trigonal RbSr2GdSn12O16 in P3 by r²SCANh => theoretical band gap 2.65 eV
trigonal Li5AlSiSe2 in P-3m1 by DFT-HSE06 => theoretical band gap 0.44 eV
trigonal Pd5Al4Sn2 in P-3m1 by DFT-r2SCAN => shear modulus 39 GPa, Young's modulus 106 GPa
PtTi15O32 in C2 by DFT-r2SCAN => energy of formation -3.14 eV/atom
PbCd16Ge15N32 in P1 by r²SCANh => volume 13.2 Å³/atom
tetragonal hafnium germanate in I41md by DFT-r2SCAN => volume 11.0 Å³/atom; vs measured: HfGeO4 (I41/a): volume = 10.34 Å³/atom (diffraction)
Hf15OsO32 in P1, (-311) surface by DFT-r2SCAN => surface energy 1.25 J/m2
tetragonal MnIn2 in P4/mmm by DFT-r2SCAN => energy of formation -0.06 eV/atom
tetragonal TiPt2Cd in I4/mmm by DFT-r2SCAN => net moment 0.00 μB/atom
trigonal V3Se3I in P3m1 by DFT-HSE06 => theoretical least direct gap 1.84 eV
rhombohedral NaSmS2 in R-3m by DFT-r2SCAN => electronic permittivity by r2SCAN 4.95
rhombohedral WTeO6 in R-3 by DFT-r2SCAN => volume 12.2 Å³/atom
cubic Ti3Ru4Ge in Im-3m by DFT-r2SCAN => theoretical band gap 0.00 eV
trigonal LuIn3O6 in P-3 by DFT-HSE06 => theoretical band gap 2.88 eV
schmitterite (uranyl tellurite) by DFT-HSE06 => theoretical least direct gap 3.88 eV
cubic BiSc3O6 in Ia-3 by DFT-r2SCAN => density 5.57 g/cm³, energy above competing phases 91 meV/atom, cohesive energy 6.25 eV/atom